{"formula": "Fr2SnH6", "sg": "P-3m1", "xc": "TASK", "hole effective mass (harmonic mean over directions) [mₑ]": 1.711}
{"formula": "Cu3Au-type PtCu3", "xc": "LDA", "formation energy [eV/atom]": -0.13, "measured": "formation enthalpy -43.2 kJ/mol"}
{"formula": "C14H8N2", "sg": "P21", "case": "external pressure of 1.5 GPa", "xc": "r2SCAN+D3(BJ)", "remark": "doubtful: this method may have relaxed the cell to another structure than the given one; without LO-TO splitting", "highest-frequency Γ mode without LO–TO splitting [cm⁻¹]": 3256}
{"formula": "CrCo5", "sg": "P4/mmm", "xc": "optB88-vdW", "electronic density of states near the Fermi level (within about 0.2 eV) [states/eV per atom]": 1.391, "spin polarisation in the vicinity of the Fermi level [%]": -28.83, "maximum spin magnetic moment on a single atom [μ_B]": 1.513}
{"formula": "Mg2BeCd3Se6", "sg": "P3m1", "xc": "PBEsol", "elastic constant C13 [GPa]": 38.75, "elastic constant C33 [GPa]": 95.05, "elastic constant C44 [GPa]": 13.67, "Hill-averaged Poisson ratio": 0.367, "longitudinal wave velocity of the polycrystalline aggregate [km s⁻¹]": 3.953, "v_t (polycrystal) [km s⁻¹]": 1.809}
{"formula": "Hf2ZrPbO8", "sg": "P-42m", "xc": "WC", "effective mass of electrons [mₑ]": 0.88}
{"formula": "MnSn2", "sg": "I4/mcm", "case": "+2.4% biaxial strain in the (110) plane", "xc": "LAK", "net magnetic moment μ [Bohr magnetons per atom]": 1.17}
{"formula": "TaMnCu6", "sg": "P4/mmm", "xc": "PET-OMat-S (machine-learned potential)", "formation energy [eV/atom]": 0.17}
{"formula": "Cd5SnSe4Te2", "sg": "Pmm2", "xc": "r2SCAN", "theoretical density [g/cm3]": 6.693, "average nearest-neighbor distance [Å]": 2.911, "lattice parameter a [Å]": 3.708, "b-axis lattice constant [Å]": 12.02, "cell parameter along the c axis [Å]": 6.966, "mean bond length between the Cd site and its 6 nearest neighbours [Å]": 2.967}
{"formula": "SnReF6", "sg": "R-3", "case": "in the PbReF6 lattice", "xc": "r2SCAN", "effective mass of electrons [mₑ]": 1.98}
{"formula": "Mo2CrRuN4", "sg": "P3m1", "xc": "SevenNet-0 (machine-learned potential)", "bulk modulus K [GPa]": 342}
{"formula": "MgAgInTe3", "sg": "Cm", "xc": "HSE06", "V/N [Å^3/atom]": 34.1}
{"formula": "ordered ZnPbAs0.5PSb0.5", "sg": "P1", "xc": "HSE06", "remark": "doubtful: it includes the strain energy of another functional's geometry", "formation energy [eV/atom]": -0.03}
{"formula": "HfSn2PtS8", "sg": "P3m1", "xc": "LDA", "strong-absorption onset (α = 10 μm⁻¹) [eV]": 1.722, "reflectance at 589 nm [%]": 40.00, "index of refraction at 589 nm": 4.025, "Im(ñ) at 589 nm": 1.257, "index of refraction at 193 nm": 2.565, "Im(ñ) at 193 nm": 2.221}
{"formula": "C4H12CuN2O4", "sg": "P21/c", "xc": "r2SCAN+D3(BJ)", "calculated band-gap energy [eV]": 1.67}
{"formula": "YPdAl5", "sg": "P4/mmm", "xc": "PET-OMat-S (machine-learned potential)", "elastic constant C44 [GPa]": 55.35, "Hill-averaged Poisson ratio": 0.235, "longitudinal wave velocity of the polycrystalline aggregate [km s⁻¹]": 6.143, "v_t (polycrystal) [km s⁻¹]": 3.614, "elastic Debye temperature θ_D [K]": 451.1}
{"formula": "ZnAl4As4Te", "sg": "R3m", "xc": "MS2", "remark": "doubtful: it includes the strain energy of another functional's geometry", "formation energy [eV/atom]": -0.53}
{"formula": "MgTiIrAl", "sg": "F-43m", "xc": "vdW-DF-cx", "V/N [Å^3/atom]": 15.0}
{"formula": "Cd5Zn2S6Se", "sg": "R3m", "xc": "PET-OMAD-S (machine-learned potential)", "remark": "without LO-TO splitting", "highest-frequency Γ mode without LO–TO splitting [cm⁻¹]": 325}
{"formula": "ordered In0.75Ga0.25Te", "case": "sheet, +1.5% uniaxial strain along the shortest lattice vector", "xc": "LDA", "CBM depth below vacuum [eV]": 4.50}
{"formula": "MnNiSe2O8", "sg": "P-3m1", "xc": "HSE12s", "remark": "not the ground state; without LO-TO splitting", "highest-frequency Γ mode without LO–TO splitting [cm⁻¹]": 1019}
{"formula": "SnS2O6", "sg": "P-3m1", "xc": "optB88-vdW", "calculated band-gap energy [eV]": 1.96}
{"formula": "In2Cu3SnSb3", "sg": "Cm", "case": "-3% strain applied along the [010] axis", "xc": "r2SCAN", "V/N [Å^3/atom]": 22.4}
{"formula": "cubic perovskite CsMnCl3", "case": "(001) biaxial strain, ε = +3%", "xc": "PBEsol", "maximum spin magnetic moment on a single atom [μ_B]": 4.336, "E_MCA (positive: easy axis, negative: easy plane) [meV atom⁻¹]": -0.005, "magneto-crystalline anisotropy energy (MAE) per volume (positive values favour an easy axis) [MJ/m³]": -0.033, "orbital magnetic moment of the most magnetic element [μ_B]": 0.004, "ΔE vs. the undeformed cell [meV atom⁻¹]": 8.440, "average in-plane stress (tensile positive) [GPa]": 1.768}
{"formula": "Rb2KAg3Sb2", "sg": "R-3m", "case": "+2% biaxial strain in the (10-10) plane", "xc": "B3LYP", "calculated band-gap energy [eV]": 2.30}
{"formula": "CSe2", "sg": "Pa-3", "xc": "rev-vdW-DF2", "V/N [Å^3/atom]": 29.5}
{"formula": "Li2IrBr2Cl4", "sg": "P-1", "xc": "r2SCAN+D3(BJ)", "electronic density of states near the Fermi level (within about 0.2 eV) [states/eV per atom]": 0.764}
{"formula": "Nb2Sn3S10", "sg": "C2/m", "xc": "r2SCAN+D3(BJ)", "lattice parameter a [Å]": 32.48, "b-axis lattice constant [Å]": 3.574, "cell parameter along the c axis [Å]": 5.801, "theoretical density [g/cm3]": 4.253, "average nearest-neighbor distance [Å]": 2.467, "conventional-cell β [degrees]": 90.24}
{"formula": "TiCl3", "case": "sheet", "xc": "LDA", "electron work function [eV]": 5.33}
{"formula": "C14H14N4O6", "sg": "P-1", "case": "external pressure of 3 GPa", "xc": "rVV10", "calculated band-gap energy [eV]": 1.80}
{"formula": "ordered Cs0.25Rb0.25K0.5Cl", "sg": "P2/m", "xc": "WC", "formation energy [eV/atom]": -1.99}
{"formula": "ordered Hf0.75Ti0.25RhAs", "sg": "Pm", "xc": "r2SCAN+SOC", "calculated band-gap energy [eV]": 0.00}